{"compound": "Ti8Pd", "space_group": "I4/mmm", "method": "DFT (PBEsol)", "volume per atom [Å^3/atom]": 16.1}
{"compound": "Ag2Al", "space_group": "C2/c", "method": "SOGGA11", "density of states N(E) averaged over approximately EF ± 0.2 eV [states/eV per atom]": 0.321}
{"compound": "LiYRhBi", "space_group": "F-43m, cubic", "method": "TM", "volume per atom [Å^3/atom]": 18.8}
{"compound": "BaAg2GaS4", "space_group": "I-42m, tetragonal", "method": "MACE-MPA-0 (machine-learned potential)", "volume per atom [Å^3/atom]": 23.6}
{"compound": "Ru2GaAl", "space_group": "P4/mmm, tetragonal", "method": "SG4", "remark": "without LO-TO splitting", "highest optical phonon frequency at Γ [cm⁻¹]": 329}
{"compound": "Al3PAsSb", "space_group": "Imm2, orthorhombic", "method": "DFT (PBEsol)", "bulk modulus B [GPa]": 69}
{"compound": "Al2NP", "space_group": "P3m1, trigonal", "method": "PET-OMAD-S (machine-learned potential)", "remark": "without LO-TO splitting", "highest optical phonon frequency at Γ [cm⁻¹]": 714}
{"compound": "In2AlN2Sb", "space_group": "P3m1, trigonal", "method": "r²SCAN+SOC", "volume per atom [Å^3/atom]": 19.1}
{"compound": "Sc2Mn3Sn", "space_group": "C2/m, monoclinic", "method": "DFT (PBEsol)", "net magnetic moment μ [μB/atom]": 0.84}
{"compound": "MgYAu2Zn2", "space_group": "P-3m1", "method": "DFT (PBEsol)", "calculated electronic band gap [eV]": 0.00}
{"compound": "CdZn3O4", "space_group": "P-43m, cubic", "method": "DFT (r2SCAN)", "calculated electronic band gap [eV]": 0.74, "experiment": "CdZn3O4 (alloy, P63mc): band gap = 2.46 eV (film, near-band-edge luminescence)"}
{"compound": "Zn2LaAs2", "space_group": "P-3m1, trigonal", "method": "DFT (LDA)", "volume per atom [Å^3/atom]": 20.8}
{"compound": "In4BiN3", "space_group": "P-43m, cubic", "method": "PET-OMAD-S (machine-learned potential)", "speed of sound (shear waves, polycrystal) [km/s]": 1.774, "Debye temperature from elastic wave velocities [K]": 220.1}
{"compound": "3R-NbSe2", "space_group": "R3m", "system": "-0.5% biaxial strain in the (0001) plane", "method": "r²SCAN+D3(BJ)", "a-axis length [angstrom]": 3.441, "unit-cell parameter c [angstrom]": 19.19, "ρ [g cm⁻³]": 6.350, "mean nearest-neighbor separation [angstrom]": 2.593, "minimum first-shell distance around Nb [angstrom]": 2.591, "first-shell Nb bond distance (max.) [angstrom]": 2.596, "experiment": "unstrained NbSe2 (3R, R3m): a = 3.45 Å; unstrained NbSe2 (4H): density = 6.46 g/cm³"}
{"compound": "MgLuNS", "space_group": "P4/mmm, tetragonal", "method": "WC", "electron effective mass [m₀]": 0.29}
{"compound": "LuSbO4", "space_group": "I41/a", "system": "on the lattice of LaSbO4", "method": "DFT (PBEsol)", "calculated lowest direct bandgap [eV]": 1.730}
{"compound": "SrCaPtAu", "space_group": "F-43m, cubic", "method": "BLYP", "formation energy from the elements [eV atom⁻¹]": -1.04}
{"compound": "Cs3KH4O4", "space_group": "P1, triclinic", "method": "DFT (PBEsol)", "remark": "doubtful: it relaxed to a cell whose proportions differ from the given one's by over 8%", "bulk modulus B [GPa]": 24}
{"compound": "Br2ICl", "space_group": "C2/m, monoclinic", "system": "+1.5% isotropic strain within the (001) plane", "method": "HSE06+D3", "remark": "without LO-TO splitting", "highest optical phonon frequency at Γ [cm⁻¹]": 278}
{"compound": "Au2AgZn", "space_group": "P4/mmm, tetragonal", "method": "DFT (r2SCAN)", "density of states N(E) averaged over approximately EF ± 0.2 eV [states/eV per atom]": 0.260, "avg. Fermi velocity vF [10⁵ m/s]": 12.30}
{"compound": "VB3", "space_group": "R-3m, rhombohedral", "method": "HSE03", "calculated electronic band gap [eV]": 0.00}
{"compound": "CaZnGe", "space_group": "P4/nmm, tetragonal", "method": "MS2", "remark": "doubtful: it includes the strain energy of another functional's geometry", "formation energy from the elements [eV atom⁻¹]": -0.49}
{"compound": "Hg5SeTe4", "space_group": "I-4m2, tetragonal", "method": "PET-OMat-S (machine-learned potential)", "VRH shear modulus G [GPa]": 13.70, "modulus of elasticity (Hill average) [GPa]": 36.11, "stiffness matrix element C11 [GPa]": 56.09, "stiffness matrix element C12 [GPa]": 13.93, "stiffness matrix element C13 [GPa]": 28.65, "stiffness matrix element C33 [GPa]": 43.22}
{"compound": "BaAg2Si2", "space_group": "I4/mmm, tetragonal", "system": "(110) biaxial strain, ε∥ = +2%, ε⊥ = 0", "method": "DFT (r2SCAN)", "calculated electronic band gap [eV]": 0.00}
{"compound": "SiGe7", "space_group": "P-4m2", "system": "-3% uniaxial strain along [110]", "method": "DFT (LDA)", "lowest zone-center optical phonon frequency (negative if imaginary) [cm⁻¹]": 66.89}
{"compound": "SrAs2O6", "space_group": "C2/m, monoclinic", "system": "in the SrV2O6 lattice", "method": "DFT (PBEsol)", "remark": "without LO-TO splitting", "highest optical phonon frequency at Γ [cm⁻¹]": 784}
{"compound": "Si", "space_group": "Ia-3", "system": "+0.5% biaxial strain in the (110) plane", "method": "spline MEAM (force field)", "lowest zone-center optical phonon frequency (negative if imaginary) [cm⁻¹]": 245.9}
{"compound": "Sc2FeRu", "space_group": "P4/mmm, tetragonal", "method": "MACE-MPA-0 (machine-learned potential)", "remark": "doubtful: the cell and its end members may not have kept one structure", "mixing enthalpy with respect to Pm-3m ScFe and Pm-3m ScRu [meV per atom]": -9.216}
{"compound": "MoCoP", "space_group": "P-62m", "method": "DFT (LDA)", "density of states N(E) averaged over approximately EF ± 0.2 eV [states/eV per atom]": 0.702}
{"compound": "CdAlInGeSbAs3", "space_group": "P1", "method": "DFT (PBEsol)", "bulk modulus B [GPa]": 57}
{"compound": "KNaMgZnP2", "space_group": "Pmm2, orthorhombic", "method": "DFT (PBEsol)", "remark": "doubtful", "⟨ε∞⟩": 7.819, "directionally averaged long-wavelength refractive index": 2.796}
{"compound": "GaGe5", "space_group": "P-3m1, trigonal", "method": "DFT (PBEsol)", "volume per atom [Å^3/atom]": 18.5}